Simulation summary

PBE+D3 run on In2GaP3 (space group Cm), P1 order (remark: doubtful: it includes the strain energy of another functional's geometry) finished: relative energy vs. Imm2 ordering = 5.646 meV per atom
GFN1-xTB (tight binding) run on Pb3Se2Te (space group #15), (100)-plane biaxial strain: -1.6% finished: elastic strain energy = 3.693 meV per atom, ⟨σ∥⟩ (tension positive) = -1.354 GPa
DFT-LDA run on SnGeTe4, two-dimensional structure finished: density of states within about 0.2 eV of the Fermi energy = 0.659 states/eV per atom
r2SCAN meta-GGA run on BaSrV2O6 (space group #194) finished: highest spin moment of any atom = 0.720 μ_B
SCAN run on YTaO4 (space group #65) finished: directionally averaged hole effective mass (harmonic mean) = 2.311 m_e
DFT-LDA run on BiSbSe2Te (space group #160) finished: B0 = 47 GPa [lab value: BiSbSe2Te (alloy, R-3m): bulk modulus 46.5 GPa (high-pressure X-ray diffraction)]
DFT (PBEsol) run on Co3Pd (space group #44), under uniaxial strain of -3% in the [100] direction, other dimensions fixed finished: density of states within about 0.2 eV of the Fermi energy = 0.877 states/eV per atom, Fermi-surface average of vF = 3.417 10⁵ m/s, spin polarisation of the electronic states near the Fermi level = -69.01 %, highest spin moment of any atom = 1.716 μ_B, tension-positive uniaxial stress = -13.72 GPa
DFT (PBEsol) run on K2AgTaS4 (space group #70) finished: directionally averaged hole effective mass (harmonic mean) = 1.283 m_e
HSE06 hybrid DFT run on Ga2SeS (space group #187) finished: calculated lowest direct bandgap = 1.988 eV
PET-OMat-S+D3(BJ) (machine-learned potential) run on In4Ga3AlN8 (space group #6) finished: ΘD (elastic) = 481.4 K
PET-OMAD-S (machine-learned potential) run on V8CP (space group #123), under an applied pressure of 6 GPa finished: average volume per atom = 13.2 Å^3/atom
PET-OMat-S (machine-learned potential) run on RuCoNiSi6 (space group #44) finished: B0 = 163 GPa
DFT (PBE) run on TiTaCo2 (space group #123) finished: lattice constant a = 2.859 angstrom, unit-cell parameter c = 6.614 angstrom, ρ_calc = 10.65 g/cc, average distance from each atom to its closest neighbor = 2.556 angstrom
r2SCAN meta-GGA run on RuPt (space group #123), (001)-plane biaxial strain: +0.8% finished: strain perpendicular to the (001) plane = -0.825 %
DFT (PBE) run on Sr2GaVO6 (space group #225) (remark: without LO-TO splitting) finished: maximum zone-center phonon frequency (no LO-TO splitting) = 768 1/cm
DFT (PBE) run on Ga2PAs (space group #115) finished: lattice constant a = 3.981 angstrom, unit-cell parameter c = 11.25 angstrom, ρ_calc = 4.570 g/cc, average distance from each atom to its closest neighbor = 2.430 angstrom
r2SCAN+D4 run on Na2SiO3 (space group #36), (010)-plane biaxial strain: +2% (remark: doubtful) finished: directionally averaged hole effective mass (harmonic mean) = 3.323 m_e
DFT (PBEsol) run on CoPt2Cu (space group #119) finished: formation energy = -0.03 eV/atom
DFT (PBE) run on HfTa2Nb2Si5 (space group #160) finished: average volume per atom = 17.5 Å^3/atom
DFT (PBE) run on IrRh (space group #123), (001)-plane biaxial strain: -0.75% finished: strain perpendicular to the (001) plane = 0.617 %
DFT (PBEsol) run on Sr2ZrSnO6 (space group #87), (110)-plane biaxial strain: +1% finished: average volume per atom = 13.6 Å^3/atom
PET-OMat-S (machine-learned potential) run on Ag3Cu2NiIn2 (space group #38) finished: average volume per atom = 16.4 Å^3/atom
DFT (PBE) run on InNi2Sb (space group P-6m2) finished: formation energy = -0.20 eV/atom
MACE-MPA-0 (machine-learned potential) run on Au4In2Pd3Sb3 (space group #156) finished: elastic stiffness constant C11 = 69.99 GPa, elastic stiffness constant C12 = 72.67 GPa, elastic stiffness constant C13 = 67.61 GPa, elastic stiffness constant C33 = 91.62 GPa, elastic stiffness constant C44 = -10.64 GPa